Simulation summary

Formula; Symmetry; System; expt.; Method; Remark; Result
Fe3NiB4; Pmn21; -; -; PBEsol; -; ΔE_f -0.43 eV atom⁻¹
Sn4Se3Te; P4mm; -; -; LDA; -; ΔE_f -0.33 eV atom⁻¹
Cu2ZnTiS4; I-42m; -; -; PET-OMAD-S (machine-learned potential); -; elastic stiffness constant C44 21.09 GPa
InFeO3; Pm-3m; -; -; PBE; -; "crystal density 6.654 g/cm3; nearest-neighbor distance averaged over all atoms 2.054 angstrom; cell parameter a 3.793 angstrom; avg. NN distance at the In site (12 neighbors) 2.682 angstrom"
In3PAs2; I-4m2; -; In3PAs2 (alloy, F-43m): band gap = 0.7 eV (0 K, transmission edge and photoluminescence); r2SCAN0; -; theoretical electronic band gap 1.19 eV
K2CuBiBr6; Fm-3m; at 4 GPa; -; PET-MAD-S 1.6 (machine-learned potential); -; lowest zone-center optical phonon frequency (negative if imaginary) -51.68 1/cm
SnPbSSe; -; freestanding sheet, under an in-plane biaxial strain of +1.5%; -; LDA; -; theoretical electronic band gap 1.27 eV
AsP4TaO10; Pc; -; -; HSE06@PBE; -; theoretical electronic band gap 3.23 eV
MnBr2; -; sheet; -; PBE; without LO-TO splitting; top zone-centre optical mode 220 1/cm
InGaAl2N4; I-4; under 2.5 GPa pressure; -; PBEsol; -; static dielectric constant ε_0 10.0
nevskite (BiSe); -; ε_biax = +1.5% in the (0001) plane, all other strains zero; -; r2SCAN+rVV10; -; theoretical electronic band gap 0.00 eV
NbAl2; P6422; under 4.5 GPa pressure; -; PBE; -; theoretical electronic band gap 0.00 eV
CaV2O6; C2/m; under 1.5 GPa pressure; -; PBE; -; volume per atom 14.3 Å³ per atom
H2ZnSO5; P-1; (100) plane strained biaxially by -3.6%; -; PBEsol+D3(BJ); doubtful: the differences between the cells may be largely numerical noise or rounding; orientationally averaged effective hole mass (harmonic average) 2.165 m₀
RuCoNi; P21/m; -; -; PBEsol; -; "cell parameter a 4.346 angstrom; cell length b 2.556 angstrom; lattice parameter c 6.172 angstrom; crystal density 10.60 g/cm3; nearest-neighbor distance averaged over all atoms 2.482 angstrom; lattice parameter β (conventional cell) 90.24 °"
VPtSe2Te2; P2/m; -; -; r2SCAN+rVV10; -; total magnetic moment per atom 0.28 μB per atom